crystal & space group & case & functional & remark & result & expt. \\
\hline
gamma-CsPbI$_3$ & Pnma & - & PET-OMat-S (machine-learned potential) & - & atomic volume 48.5 Å³/atom & volume 44.51 Å³/atom (295 K, diffraction) \\
trigonal Pb$_3$C$_2$Ge & P3m1 & B on the C site ($\mathrm{B_{C}}$) (site 2 of 2), x_B = 12.5% & PBEsol & - & density of states within about 0.4 eV of the Fermi energy 0.202 states/eV per atom & - \\
trigonal La$_2$Y$_2$Lu$_2$O$_9$ & P3m1 & neutral O monovacancy ($\mathrm{V_{O}}$) (next to 1 Lu and 3 Y), 45-atom supercell & r²SCAN & - & calculated largest eigenvalue gap in the neighborhood of the Fermi level 2.197 eV; calculated electronic gap between occupied and empty levels 1.401 eV & - \\
orthorhombic Ti$_2$HfCN$_2$ & Immm & - & PET-MAD-S 1.6 (machine-learned potential) & without LO-TO splitting & highest-frequency Γ mode without LO–TO splitting 679 cm^-1 & - \\
orthorhombic As & Cmce & freestanding sheet, 2 layers thick & PBE+D3(BJ) & - & density of states within about 0.2 eV of the Fermi energy 0.038 states/eV per atom & - \\
rock-salt CaS & Fm-3m & - & PBE & - & E$_{form}$ -2.28 eV atom⁻¹ & formation enthalpy -482 kJ/mol (cubic) \\
zinc-blende CdTe & F-43m & (110) surface, 20.6 Å film & PBE & - & VBM depth below vacuum 5.19 eV & ionisation energy 5.78 eV ((110) face, photothreshold) \\
TiSi & Cmmm & - & PBE & - & density of states within about 0.2 eV of the Fermi energy 0.591 states/eV per atom; average electron speed at the Fermi level 4.487 10⁵ m/s & - \\